First-principles data

Formula & Symmetry & System & Functional & Result & expt. \\
\hline
Ga4SnSb2Te & I-42m & - & r²SCAN & E$_{form}$ -0.21 eV per atom & - \\
Fe13Si2 & P-1 & (110) surface & r²SCAN & surface energy 2.47 J m-2 & - \\
B19 MgCd & - & - & G0W0 from r²SCAN & G0W0 quasiparticle lifetime of electrons 2 eV above the Fermi level 12.4 fs; λ$_{IMFP}$ of electrons at an energy of 2 eV (G0W0) 17.4 nm; λ$_{IMFP}$ of electrons at an energy of 5 eV (G0W0) 2.9 nm; G0W0 hole lifetime at 2 eV 9.4 fs; inelastic scattering length of holes at 2 eV in the G0W0 approximation 12.6 nm & - \\
orthorhombic Mg$_5$In$_3$ & No. 65 & spin-orbit: if heavy & r²SCAN & electron-phonon resistivity at 300 K along the direction of highest conductivity 8.05 μΩ·cm; resistivity anisotropy ρ$_{max}$/ρ$_{min}$ 1.14; Ziman resistivity ρ$_e$-ph at T = 77 K (r²SCAN plus SOC correction, if any) 1.61 μΩ·cm; phonon-limited TCR at 300 K (r2SCAN, including any SOC correction) 0.352 % per K; Drude relaxation time at 300 K (r2SCAN, with any spin-orbit correction) 10.2 fs; unscreened plasma frequency (r2SCAN, spin-orbit corrected where applicable) 7.51 eV & - \\
rhombohedral Pb$_4$Hf$_3$TeO$_{13}$ & No. 160 & - & Miller's rule for second-harmonic generation (r²SCAN's χ⁽²⁾, scaled to HSE06's gap) & maximum phase-matched d$_{eff}$ at 1064 nm 0.00 pm/V & - \\
cubic MgNi$_6$ZnN$_2$ & No. 225 & - & anisotropic Eliashberg theory in PBEsol & anisotropic Eliashberg T$_c$ 13.1 K & - \\
2H-ZnSe & - & - & HSE06 & calculated energy band gap 2.52 eV & band gap 2.8 eV (wurtzite) \\
delafossite LuAgO2 & R-3m & - & r²SCAN & net magnetization 0.00 μB per atom & - \\
Ba3Sc4O9 & R-3m & - & r²SCAN+rVV10 & modulus of rigidity (G) 70 GPa; Young's modulus E 179 GPa & - \\
tetragonal CuCr$_2$O$_4$ & No. 141 & - & r²SCAN+U & mean atomic volume 10.2 A^3/atom & volume 10.10 Å³/atom (293 K, diffraction) \\
trigonal Sr$_2$Bi$_2$Te$_5$ & No. 164 & - & r²SCAN+rVV10 & net magnetization 0.00 μB per atom & - \\
Hf2Pd3Zn & P-3m1 & - & the RPA on formation and cohesion (on r²SCAN's orbitals) & RPA formation energy -0.65 eV per atom; cohesive energy E$_{coh}$ from ACFDT-RPA 4.74 eV per atom & - \\
LaBiO4 & C2/c & - & perturbation theory (r²SCAN) & ε$_∞$ (AMSET input) 5.0 & - \\
V3Cr3Si2 & R32 & - & r²SCAN & density 6.35 g cm⁻³; formation energy with respect to competing phases 5 meV/atom; cohesive energy E$_c$ 4.62 eV per atom; electronic DOS g(E$_F$) 0.43 per eV per atom & - \\
tetragonal CuCd$_2$GaTe$_4$ & No. 82 & temperature: 300 & derived from AMSET without the carriers' screening of phonons (r²SCAN's bands fitted to HSE06's, with spin-orbit coupling), and from the phonons' Boltzmann equation (r²SCAN+rVV10) & dimensionless figure of merit at 300 K, optimised over hole concentration, using the computed phonon thermal conductivity 0.064 & - \\
orthorhombic La$_3$BiO$_7$ & No. 63 & - & r²SCANh, of the electrons alone, at long wavelengths & linear birefringence 0.014; refractive index n 2.073 & - \\
monoclinic AgZnInSe$_3$ & No. 8 & - & r²SCAN+rVV10, without spin-orbit coupling, at 300 K & electron density-of-states effective mass 0.08 m₀; hole DOS mass 2.17 m₀ & - \\
monoclinic PdSO$_4$ & No. 15 & - & HSE06 & calculated energy band gap 3.14 eV & - \\
CuMg2GaS4 & I-42m & - & r²SCAN & mean atomic volume 20.6 A^3/atom & - \\
tetragonal LiNiCoF$_6$ & No. 102 & - & r²SCAN+U & piezoelectric charge coefficient d$_{33}$ along the direction of its maximum 0.8 pC/N; maximum longitudinal piezoelectric constant e$_{33}$ 0.14 C/m2; maximum e$_{31}$,f 0.03 C/m2; hydrostatic piezoelectric coefficient d$_h$ 0.9 pC/N; minimum principal converse piezoelectric coefficient d with the field along the polar axis 0.0 pC/N; max. piezoelectric shear coefficient d$_{shear}$ 0.6 pC/N & - \\
tetragonal Cr$_5$B$_3$ & No. 140 & (103) slab, spin-paired calculation & r²SCAN & surface energy 3.77 J m-2 & - \\
triclinic CuV$_2$O$_6$ & No. 2 & - & harmonic phonons (r²SCAN+rVV10, with PBEsol+U's Born charges) & min. optical phonon freq. at Γ (DFT-r2SCAN, neg. if imag.) 123 cm^-1; highest zone-centre mode frequency from r²SCAN, neglecting LO–TO splitting 921 cm^-1; ω$_{min}$ at cell-doubling q-points (r2SCAN, negative if imaginary) 56 cm^-1; frequency of the most unstable phonon mode from r2SCAN (negative, or 0 if all modes are stable) 0 cm^-1; ω$_{max}$ (r2SCAN) 963 cm^-1; centre of gravity of the r²SCAN vibrational density of states 405 cm^-1 & - \\
triclinic Li$_5$Cr$_2$V$_3$O$_{10}$ & No. 2 & - & r²SCAN+U & mean atomic volume 8.8 A^3/atom & - \\
trigonal Sc$_2$SBr$_2$ & No. 156 & - & rev-vdW-DF2 & E$_{form}$ -1.40 eV per atom & - \\